DFT results

When body-centered cubic vanadium metal is calculated with MACE-MPA-0 (machine-learned potential), the volume is 13 Å³ per atom. Experimentally, it has a volume of 13.88 Å³/atom (diffraction).
We ran PBEsol on InAl2N2As (I-4m2) and found that its density of states within about 0.2 eV of the Fermi level is 0.176 states/eV per atom, its shear modulus (Hill average) is 48.36 GPa, its Young's modulus (Hill average) is 128.0 GPa, its elastic constant C11 is 168.9 GPa, its elastic constant C12 is 88.45 GPa and its elastic constant C13 is 101.0 GPa.